rVV10 gives C16H22S8 in P-1 an electron effective mass m* of 1.60 m₀.
DFT-PBEsol predicts that Al1 In1 Ir2 Mg2 Ti2 in P-4m2 ((001) plane strained biaxially by -1%) (remark: doubtful) has an electron effective mass m* of 3.01 m₀.
DFT-PBEsol predicts that O4 Rb3 Rh1 in I4/mmm (uniaxial strain ∥ [100]: -2%) has a volume of 19 Å^3/atom.
DFT-r2SCAN predicts that Pb1 S4 Sn2 Zn1 in Pmm2 has a formation energy of -0.5 eV atom⁻¹.
mBJ gives As4 Cs1 N3 O6 in P6/mmm (strained +3.6% in shear between [1-100] and [11-20]) (remark: doubtful) a harmonic mean of the directional hole effective masses of 2.931 m₀.
DFT-r2SCAN gives Pd4 Sc1 Sr2 Y1 Zn4 in C2/m a volume of 21 Å^3/atom.
DFT-PBEsol gives C1 Ta1 in P-62m ((10-10) plane strained biaxially by -2%) an average DOS within approximately ±0.2 eV of the Fermi level of 0.659 states/eV per atom, a strain-induced change in total energy of 8.431 meV per atom and an average in-plane normal stress (+ tensile, − compressive) of -5.595 GPa.
N12 predicts that Al1 In1 S4 Sr1 in P4/nbm (lattice fixed to that of SrGaAlS4) has a computed bandgap of 2.8 eV.
HISS predicts that Ca2 Ge1 N4 Sn3 Sr2 in Pm has an average DOS within approximately ±0.4 eV of the Fermi level of 0.137 states/eV per atom.
DD-r2SCANH gives C1 Hg1 N2 in P2_1/c ((001) in-plane biaxial strain of -1.5%, no out-of-plane cell relaxation) a computed lowest direct bandgap of 3.677 eV and a median photon energy hν for optical transitions of 8.272 eV.
DFT-r2SCAN predicts that delafossite CuInO2 in R-3m has a minimum optical phonon frequency ω_min at the Γ point (imaginary modes negative) of 121.9 cm^-1.
rVV10 predicts that C2 N2 Te1 in Cmce has an electron effective mass m* of 1.09 m₀.
DFT (LDA) gives CdHg4Se2Te3 in I-4m2 a formation energy of -0.2 eV atom⁻¹.
Measurements on NiSb2O6 (P42/mnm) at ambient pressure find an ordered moment of 1.6 μB (for Ni, 1.5 K, neutron powder diffraction). DFT-PBEsol predicts that rosiaite-type NiSb2O6 in P-31m (under an applied pressure of 6 GPa) has a maximum spin magnetic moment on a single atom of 1.587 μB.
DFT-HSE06 predicts that Fe7 Pd3 in C2/m has an average DOS within approximately ±0.2 eV of the Fermi level of 0.334 states/eV per atom, a spin polarization around the Fermi energy of -40.17 % and a maximum spin magnetic moment on a single atom of 3.332 μB.
r2SCANh predicts that B6 Ca1 O12 Pb2 in R-3 has a strong-absorption onset (α = 10 μm⁻¹) of 6.398 eV, a power reflection coefficient at 589 nm of 7.849 %, an index of refraction n for 589 nm light of 1.778, an extinction coefficient k at 589 nm of 0.000, an index of refraction n for 193 nm light of 2.473 and an extinction coefficient k at 193 nm of 0.164.
In experiments on unstrained Bi2Te3 (R-3m), the hole mass is 0.21 m_e (300 K). DFT-r2SCAN gives rhombohedral Bi2Te3 in R-3m (uniaxial strain ∥ [0001]: +2.4%) a harmonic mean of the directional hole effective masses of 0.256 m₀.
DFT-r2SCAN gives O6 Sb2 W1 in C2/m (remark: doubtful: it includes the strain energy of another functional's geometry) a formation energy of -1.7 eV atom⁻¹.
Experimentally, As1 Ca1 (P-62m) has a volume of 26.39 Å³/atom (diffraction). MS-PBEl predicts that As1 Ca1 in P-62m has a volume of 27 Å^3/atom.
GW (G0W0 from HSE06) predicts that Ag1 Cs5 O2 Te1 in P4/mmm has a computed lowest direct bandgap of 2.502 eV.
MACE-MPA-0 (machine-learned potential) gives Ni2 Pd9 Te1 in P4/mmm a Voigt–Reuss–Hill shear modulus of 43.07 GPa, a Young's modulus E in the Hill approximation of 117.6 GPa, an elastic constant C11 of 187.5 GPa, an elastic constant C12 of 121.0 GPa, an elastic constant C13 of 129.2 GPa and an elastic constant C33 of 171.8 GPa.
DFT-PBEsol gives Al6 As6 Ga1 In3 Sb4 in C2 (uniaxial strain ∥ [100]: -1%) an electron effective mass m* of 0.06 m₀.
When unstrained Bi2Ir2O7 (Fd-3m) is measured, the band gap is 0 eV (a metal, no gap). WC predicts that pyrochlore Bi2Ir2O7 ((111) plane strained biaxially by -1.5%) has a computed bandgap of 0.0 eV.
Experimentally, unstrained NaCl (Fm-3m) has a band gap of 9.0 eV (approximate, optical absorption). DFT-HSE06 gives NaCl in R3m (+3% biaxial strain in the (11-20) plane) a computed bandgap of 6.2 eV.